compound & space group & system & functional & remark & result & experiment \\
\hline
SnGe & I-4m2 & - & DFT-LDA & - & volume 22 Å³/atom & - \\
monoclinic TeSe11 & C2 & - & HSE06@PBE & - & calculated band gap 0.9 eV & - \\
VSnS4 & P2/m & +0.75% biaxial strain in the (100) plane & PBE+D3(BJ) & not the ground state & lattice constant a 5.378 Å; lattice constant b 3.464 Å; lattice constant c 6.322 Å; density 4.200 g/cm³; mean distance to the nearest neighbour 2.415 Å; shortest distance from V to its first shell of neighbours 2.376 Å & - \\
vacancy-ordered double perovskite Cs2PtCl6 & Fm-3m & +1% uniaxial strain along [111] & SCAN & - & volume 30 Å³/atom & unstrained Cs2PtCl6 (Fm-3m): volume 29.35 Å³/atom (diffraction) \\
cubic copper(II) chloride & Fm-3m & - & GFN1-xTB (tight binding) & - & volume 19 Å³/atom & CuCl2 (C2/m): volume 21.92 Å³/atom (diffraction) \\
cubic Co4Ti3Al & Im-3m & - & DFT-LDA & doubtful: it includes the strain energy of another functional's geometry & formation energy -0.5 eV/atom & - \\
Li4Na2HgPb & P4/mmm & - & PET-OMAD-S (machine-learned potential) & - & lowest optical phonon at the zone centre (negative if imaginary) 40.29 cm⁻¹ & - \\
monoclinic PtPd2NiSi4 & Pm & +0.75% biaxial strain in the (001) plane & DFT (PBEsol) & - & density of states within about 0.2 eV of the Fermi level 0.284 states/eV per atom; energy relative to the unstrained cell 1.195 meV/atom; mean in-plane stress, positive in tension 1.889 GPa & - \\
cubic ordered NaIn0.5Al0.5 & F-43m & on the lattice of Na2InGa & PBEsol+D3(BJ) & - & density of states within about 0.2 eV of the Fermi level 0.156 states/eV per atom; mean Fermi velocity 6.190 10⁵ m/s & - \\
tetragonal Sr2NbTiO6 & P4/mmm & +1% biaxial strain in the (001) plane & DFT (PBEsol) & - & density of states within about 0.2 eV of the Fermi level 0.214 states/eV per atom; energy relative to the unstrained cell 3.030 meV/atom; mean in-plane stress, positive in tension 3.849 GPa & - \\
rhombohedral LaBiO3 & R3c & +1% uniaxial strain along [0001] & DFT (PBEsol) & - & mean transverse strain -0.215 % & - \\
tetragonal LaBiAl2O6 & P4/nbm & - & PBEsol+D3 & - & mean electron effective mass 0.59 m_e & - \\
rhombohedral Ba3Mg2CdB3O9F3 & R3 & - & DFT (PBE) & - & formation energy -2.8 eV/atom & - \\
Cu5NiSn2 & Amm2 & -2% biaxial strain in the (010) plane & DFT (PBEsol) & - & volume 13 Å³/atom & - \\
cubic Ba2TiReO6 & Fm-3m & - & MACE-MPA-0 (machine-learned potential) & - & bulk modulus 163 GPa & - \\
rock-salt ScAs & Fm-3m & - & DFT (PBE) & - & volume 21 Å³/atom & volume 20.39 Å³/atom (diffraction) \\